First-principles data

hexagonal BaPd3Be2 (space group P6/mmm) | DFT (r2SCAN) | net spin moment 0.0 μB per atom
cubic SrAu5 (space group F-43m) | DFT (r2SCAN) | atomic volume 20 Å3/atom; vs lab value: SrAu5 (P6/mmm): volume 21.10 Å³/atom (diffraction)
orthorhombic AlTaO4 (space group Pbcn) | the Bethe-Salpeter equation (on r2SCAN's bands) | total oscillator strength density of the lowest-lying bright exciton 2.24 per nm³ | E(S1) − E(T1) 106.4 meV | polarization-maximized oscillator strength of the lowest bright excitonic transition 6.7 per nm³ | Eb^BSE (lowest singlet exciton) 0.587 eV | E(first bright exciton) − E(S1) 22 meV | energy of the first non-dark singlet exciton relative to the lowest singlet 22 meV
rhombohedral PbTeO3 (space group R3c) | DFT (r2SCAN) | atomic volume 18 Å3/atom; vs lab value: PbTeO3 (C2/c): volume 17.79 Å³/atom (diffraction)
orthorhombic NaCaP (space group Pnma) | DFT (PBEsol) | net spin moment 0.0 μB per atom
BaAg2O2 (space group P-3m1) | r2SCAN+rVV10 | ΔHf -1.0 eV per atom
SnO (space group Iba2) | DFT (r2SCAN) | hole effective mass in the heaviest direction 2.19 mₑ | energy separation between the highest and second-highest valence bands at the VBM k-point 0.59 eV | smallest splitting between the lowest and next conduction bands near the conduction band minimum 0.94 eV | smallest separation ΔE_min to the next band for near-edge hole states 0.53 eV | r2SCAN-calculated electron mass m*e in the lightest direction of the layer plane 0.28 mₑ | r2SCAN in-plane m*e,max/m*e,min 7.8
ReBe3 (space group Pm-3m) | DFT (r2SCAN) | ΔHf -0.2 eV per atom